DFT results

SnPtSe4 (space group P-3m1, #164), -1% equibiaxial strain in (0001) | rVV10 | average DOS within approximately ±0.2 eV of the Fermi level 0.165 states/eV per atom | strain energy per atom 1.728 meV/atom | average in-plane normal stress (+ tensile, − compressive) -1.187 GPa
ilmenite KSbO3 | DFT-PBEsol | K_0 72 GPa
LiSrGaP2 (space group I-4m2, #119), +2% uniaxial deformation along [110], cell otherwise fixed | GW (G0W0@PBE) | theoretical band gap 1.15 eV
YRuBi (space group F-43m) | DFT-PBE | frequency of the lowest Γ-point optical mode (negative values denote imaginary frequencies) 107.2 cm-1
cubic Cs3Sb, -2% strain applied along the [110] axis | DFT-r2SCAN | average volume per atom 48.9 Å³/atom
Ru2Co2PtAl5 (space group P4mm, #99), +2.4% uniaxial deformation along [001], cell otherwise fixed | MACE-MPA-0 (machine-learned potential) | strain energy per atom 6.725 meV/atom | uniaxial stress (tension positive) 6.568 GPa
GdPtHgAg (space group F-43m, #216) | DFT-r2SCAN (remark: doubtful: it includes the strain energy of another functional's geometry) | E_f -0.52 eV atom⁻¹
cubic double perovskite Sr2CrReO6 | DFT-PBE (remark: doubtful) | average DOS within approximately ±0.2 eV of the Fermi level 0.240 states/eV per atom | spin polarization around the Fermi energy -99.63 % | largest atomic spin magnetic moment 1.926 μ_B
ScFeGe (space group P-62m, #189), AFM, alternating (0001) planes | DFT-PBE | volumetric mass density 5.936 g cm⁻³ | average nearest-neighbor distance 2.585 Å
TiNbN2 (space group P4/mmm, #123), using the ZrNbN2 cell parameters | RPBE (remark: doubtful) | mean magnitude of the group velocity on the Fermi surface 6.326 10⁵ m/s
Sn4SSeTe6 (space group Pm, #6) | HSEsol | theoretical band gap 0.00 eV
Pb2ZrSnO6 (space group R3m, #160), +1.6% equibiaxial strain in (0001) | DFT-PBE | theoretical minimum vertical band gap 3.012 eV
CoNiAl2 (space group Pm, #6) | DFT-PBE | volumetric mass density 5.996 g cm⁻³ | average nearest-neighbor distance 2.478 Å | a-axis length 6.444 Å | cell parameter along the b axis 2.866 Å | c lattice constant 8.142 Å | angle β between the conventional lattice vectors a and c 108.5 degrees
Cu3Fe2Ni5 (space group P4/mmm, #123) | DFT-PBE | average volume per atom 11.5 Å³/atom
Cd4GeSiO8 (space group I-4, #82) | RPBE (remark: doubtful: it includes the strain energy of another functional's geometry) | E_f -1.47 eV atom⁻¹
fluorite-type LuH2, +1.5% (110) biaxial strain, out-of-plane dimension fixed | DFT-PBEsol (remark: without LO-TO splitting) | highest-frequency Γ mode without LO–TO splitting 1171 cm-1; vs measured: unstrained LuH2 (Fm-3m): highest zone-centre phonon = 1200 cm⁻¹ (powder, Raman spectroscopy)
In4P2AsSb (space group P-42m, #111) | SevenNet-0 (machine-learned potential) | E_f -0.16 eV atom⁻¹
GeGa2Se2Te2 (space group I-4m2, #119) | DFT-r2SCAN | average volume per atom 24.8 Å³/atom
Ir2B3C (space group Pmn21, #31) | PW91 | average DOS within approximately ±0.4 eV of the Fermi level 0.346 states/eV per atom
Al5P3Sb2 (space group R3m, #160) | DFT-HSE06 | theoretical minimum vertical band gap 1.230 eV
ScInAl2As4 (space group I4/mmm, #139) | DFT-r2SCAN | average volume per atom 20.4 Å³/atom
CoAu6Si (space group P4/mmm, #123) | DFT-r2SCAN | magnetization M 0.00 μB per atom
Hg2SeTe (space group R-3m, #166) | revPBE | average DOS within approximately ±0.2 eV of the Fermi level 0.602 states/eV per atom | mean magnitude of the group velocity on the Fermi surface 5.980 10⁵ m/s
W2MoS6, 2D sheet | DFT-PBEsol | theoretical minimum vertical band gap 1.853 eV